Q: What does GGA-PBE give for Pb2ZrTiO6 (P4/mmm) (on the lattice of Ba2ZrTiO6)?
A: The calculated band gap is 2.25 eV.

Q: What does GFN1-xTB (tight binding) give for alpha-Ga2O3 (R-3c) (+1% uniaxial strain along [0001])?
A: The volume is 10.5 Å³/atom.
When unstrained Ga2O3 (C2/m) is measured, the volume is 10.44 Å³/atom (273 K, diffraction).

Q: What does LDA give for Cd2PI (No. 160) (+3% axial strain in the [1-100] direction)?
A: The energy relative to the unstrained cell is 4.539 meV/atom and the uniaxial stress, positive in tension is 1.671 GPa.

Task: estimate the SevenNet-l3i5+D3(BJ) (machine-learned potential) result for Mg2HfZrO6 (P4/mmm) (remark: without LO-TO splitting).
Answer: highest zone-center phonon frequency 849 cm-1

Q: What does PET-OMat-S (machine-learned potential) give for PdNi2 (I4/mmm)?
A: The bulk modulus is 187 GPa.

Task: estimate the WC result for Ba2RuSnO6 (No. 12) (constrained to the Sr2RuSnO6 lattice).
Answer: density of states within about 0.2 eV of the Fermi level 0.420 states/eV per atom, spin polarisation near the Fermi level -95.17 % and largest spin moment on one atom 1.333 μB

Task: estimate the PET-OMat-S (machine-learned potential) result for L10 NiFe.
Answer: bulk modulus 171 GPa

Q: What does SCAN give for Ni3Pd (No. 187) (remark: doubtful: it includes the strain energy of another functional's geometry)?
A: The formation energy is 0.14 eV/atom.

Q: What does GW (G₀W₀@PBE) give for CsKF2 (No. 123)?
A: The calculated smallest direct gap is 8.445 eV.

Task: estimate the PBE+D2 result for zinc-blende GaN (No. 216).
Answer: mean electronic relative permittivity 6.165
In experiments on GaN (F-43m), the electronic permittivity is 5.35 (zinc blende, single crystal, 300 K).

Task: estimate the r²SCAN result for orthorhombic perovskite BaPbO3 (-0.5% axial strain in the [100] direction) (remark: doubtful: the gap is so narrow that the bands may be inverted).
Answer: mean electron effective mass 0.53 m_e

Task: estimate the GGA-PBEsol result for TiWO5 (No. 38) (ε_biax = -3.6% in the (001) plane).
Answer: density of states within about 0.2 eV of the Fermi level 0.095 states/eV per atom and mean in-plane stress, positive in tension -17.73 GPa

Task: estimate the GGA-PBE result for a sheet of AlN (+0.8% biaxial strain in its plane).
Answer: ionization energy 5.32 eV

Task: estimate the GGA-PBE result for Li4AuInPb2 (No. 166).
Answer: density 8.023 g/cm³, mean distance to the nearest neighbour 2.848 Å, lattice constant a 4.796 Å, lattice constant c 23.50 Å and mean distance from the Pb site to its 14 nearest neighbours 3.133 Å

Q: What does GGA-PBE give for rhombohedral V2O3?
A: The largest spin moment on one atom is 0.823 μB.
In the lab, it shows an ordered moment of 1.2 μB (for V).

Q: What does LDA give for a nanosheet of Hf4S4Te3Se?
A: The mean distance to the nearest neighbour is 2.596 Å, the height between the outermost atoms is 3.224 Å, the lattice constant a is 7.349 Å and the mean distance from the Hf site to its 6 nearest neighbours is 2.649 Å.